Calculated properties

According to HSE06 hybrid DFT, Pd2CuAu (space group P4/mmm, no. 123) (remark: doubtful: it relaxed to a cell whose proportions differ from the given one's by over 8%) has a frequency of the lowest Γ-point optical mode (negative values denote imaginary frequencies) of 109.9 cm⁻¹.
At the HISS level, Cs2KLa3Te6 (space group C2/m, no. 12) shows a computed minimum direct band gap of 2.816 eV.
According to GGA-PBEsol, CsHS (space group P21/m) (-0.5% biaxial strain in the (010) plane) has a frequency of the lowest Γ-point optical mode (negative values denote imaginary frequencies) of 12.87 cm⁻¹, a direction-averaged optical dielectric constant of 2.997 and a direction-averaged n(0) of 1.731.
According to r2SCAN+SOC, hafnon (HfSiO4) (+2% equibiaxial strain in (100), other strain components zero) has a strain-induced change in total energy of 16.00 meV atom⁻¹ and an average in-plane stress (tensile positive) of 11.33 GPa.
At the GGA-PBEsol level, ordered Mg0.5Hg0.5S (space group Pmn21, no. 31) (remark: doubtful) shows a static dielectric constant of 11.9.
According to r2SCAN meta-GGA, Mg2AuAg (space group Fm-3m) has a density ρ of 8.351 g/cm^3, a mean nearest-neighbour (NN) spacing of 2.837 Å, an a-axis lattice constant of 6.551 Å and a mean Au-site bond distance (CN = 8) of 2.837 Å.
According to HSE06 hybrid DFT, LuMoO4Cl (space group P-1, no. 2) (-1% equibiaxial strain in (001)) has a computed minimum direct band gap of 4.467 eV.
At the RPA@r2SCAN level, LiInO2 (space group R3m, no. 160) shows an enthalpy of formation of -1.87 eV per atom.
According to r2SCAN meta-GGA, fluorite-type LaH2 has a V/N of 15.2 A^3/atom. As measured, it has a volume of 15.17 Å³/atom (diffraction).
According to HSE06 hybrid DFT, ordered Ba0.25Sr0.75HfO3 (space group P4/mmm, no. 123) has a computed minimum direct band gap of 5.557 eV.
At the DFT-LDA level, GaAl5P5As (space group Cm, no. 8) (-2% equibiaxial strain in (001)) shows a computed minimum direct band gap of 1.443 eV.
According to r2SCAN meta-GGA, V2Al3 (space group P4/m, no. 83) (with the lattice vectors of Ti2Al3) has a mean nearest-neighbour (NN) spacing of 2.699 Å and a mean V-site bond distance (CN = 12) of 2.824 Å.